Simulation summary

| Compound | Space group | Case | measured | Functional | Remark | Result |
|---|---|---|---|---|---|---|
| Ba3RhC3N3 | P63/m | -1.6% uniaxial strain along [11-20] | - | r2SCAN | - | hole conductivity effective mass (directional harmonic mean) 1.395 m0; strain energy 1.136 meV per atom; uniaxial stress (tension positive) -0.939 GPa |
| orthorhombic C<sub>2</sub>N<sub>2</sub>Te<sub>3</sub> | Pnma | - | - | HSE06+D3(BJ) | - | calculated smallest direct gap 2.345 eV |
| tetragonal MgC<sub>2</sub> (magnesium dicarbide) | P4<sub>2</sub>/mnm | +0.8% (001) biaxial strain | - | HSE06 | - | volume per atom 12.8 A^3/atom |
| orthorhombic CaAu<sub>2</sub>SiS<sub>4</sub> | I222 | in the unit cell of SrAu<sub>2</sub>SiS<sub>4</sub> | - | LDA | - | calculated smallest direct gap 1.838 eV |
| monoclinic LuBiO<sub>4</sub> | P2<sub>1</sub>/c | - | - | PBEsol | - | Voigt–Reuss–Hill shear modulus 46.65 GPa; aggregate Young's modulus Y (VRH) 123.1 GPa; VRH Poisson's ratio 0.319; longitudinal sound velocity v<sub>l</sub> (polycrystalline) 4.281 km/s; isotropic aggregate V<sub>S</sub> 2.206 km/s |
| tetragonal Rh<sub>5</sub>Ni<sub>3</sub> | I-4m2 | in the unit cell of Co<sub>5</sub>Ni<sub>3</sub> | - | r2SCAN | - | electronic DOS in a window of about ±0.2 eV centered on the Fermi energy 1.575 states/eV per atom |
| rhombohedral CuGeSe<sub>2</sub> | R-3m | - | - | PET-OMAD-S (machine-learned potential) | without LO-TO splitting | ω<sub>max</sub>(Γ) 195 cm^-1 |
| trigonal Sc<sub>3</sub>NiZn<sub>2</sub> | P-3m1 | - | - | r2SCAN | - | volume per atom 17.5 A^3/atom |
| cubic Ba<sub>3</sub>BiO | Pm-3m | +1% (111) biaxial strain | - | r2SCAN | - | electronic DOS in a window of about ±0.2 eV centered on the Fermi energy 0.530 states/eV per atom; strain energy 1.295 meV per atom; average of the two in-plane principal stresses (tension taken as positive) 0.748 GPa |
| brannerite-type ZnV2O6 | C2/m | +3% biaxial strain in the (010) plane | unstrained ZnV2O6 (C2/m): band gap = 2.09 eV (powder, diffuse reflectance) | GLLB-SC | - | calculated energy band gap 3.80 eV |
| tetragonal TaWNb<sub>2</sub>Si<sub>4</sub>Sb<sub>4</sub> | I4mm | - | - | PBEsol | - | elastic modulus C<sub>33</sub> 277.2 GPa; elastic modulus C<sub>44</sub> 108.5 GPa; VRH Poisson's ratio 0.226; longitudinal sound velocity v<sub>l</sub> (polycrystalline) 5.650 km/s; isotropic aggregate V<sub>S</sub> 3.360 km/s; Debye temperature from elastic wave velocities 425.1 K |
| monoclinic ScHf<sub>2</sub>VC<sub>4</sub> | P2/m | - | - | PBEsol | - | electronic DOS in a window of about ±0.2 eV centered on the Fermi energy 0.196 states/eV per atom |
| cubic VS<sub>2</sub> (vanadium(IV) sulfide) | Pa-3 | - | - | rev-vdW-DF2 | - | net spin moment 1.00 Bohr magnetons per atom |
| tetragonal HfTiNbSn | P4mm | +1.6% (001) biaxial strain | - | r²SCAN+SOC | - | electronic DOS in a window of about ±0.2 eV centered on the Fermi energy 0.661 states/eV per atom; Fermi velocity averaged over the Fermi surface 3.696 10⁵ m/s; strain energy 6.113 meV per atom; average of the two in-plane principal stresses (tension taken as positive) 3.078 GPa |
| hexagonal TaSiSe<sub>2</sub> | P6<sub>3</sub>/mmc | - | - | PBEsol | - | electronic DOS in a window of about ±0.2 eV centered on the Fermi energy 0.343 states/eV per atom; Voigt–Reuss–Hill shear modulus 34.28 GPa; aggregate Young's modulus Y (VRH) 89.21 GPa; elastic modulus C<sub>11</sub> 145.4 GPa; elastic modulus C<sub>12</sub> 34.48 GPa; elastic modulus C<sub>13</sub> 27.24 GPa |
| Ba2SrMoO6 | Fm-3m | - | - | LDA | - | electron effective mass m* 0.73 m0 |
| monoclinic Mg<sub>2</sub>ZnCdSeTe<sub>3</sub> | Pm | - | - | rSCAN | - | electron effective mass m* 0.16 m0 |
| tetragonal Ti<sub>3</sub>HfCN<sub>3</sub> | P4/mmm | - | - | vdW-DF2 | - | volume per atom 11.0 A^3/atom |
| monoclinic LaCe<sub>2</sub>Sn<sub>3</sub>Bi<sub>6</sub> | C2/m | [010] axis strained uniaxially by +3% | - | r2SCAN | - | electronic DOS in a window of about ±0.4 eV centered on the Fermi energy 1.389 states/eV per atom; strain energy 3.451 meV per atom; uniaxial stress (tension positive) 1.116 GPa |
| orthorhombic CrB<sub>2</sub> (chromium diboride) | Cmmm | magnetic configuration: parallel | - | LDA | - | net spin moment 0.21 Bohr magnetons per atom |
| monoclinic In<sub>5</sub>Ga<sub>3</sub>P<sub>4</sub>As<sub>4</sub> | Cm | - | - | HSE06 | - | calculated smallest direct gap 1.077 eV |
| tetragonal NaLiHgTe<sub>2</sub> | I-4m2 | - | - | HSE06 | - | calculated energy band gap 1.03 eV |
| rhombohedral AgPO<sub>3</sub> (silver(I) metaphosphate) | R-3 | - | - | PBEsol | without LO-TO splitting | ω<sub>max</sub>(Γ) 864 cm^-1 |
| Pt2Al | Pmma | -1% biaxial strain in the (100) plane | Pt2Al (Pmma): a = 16.297, b = 3.921, c = 5.439 Å (on the paper's own axes) | r2SCAN | - | lattice constant a 16.53 Å; lattice parameter b 3.885 Å; lattice parameter c 5.408 Å; crystal density 15.96 g/cm³; average nearest-neighbour interatomic distance 2.594 Å; shortest Al–neighbor distance in the first coordination shell 2.505 Å |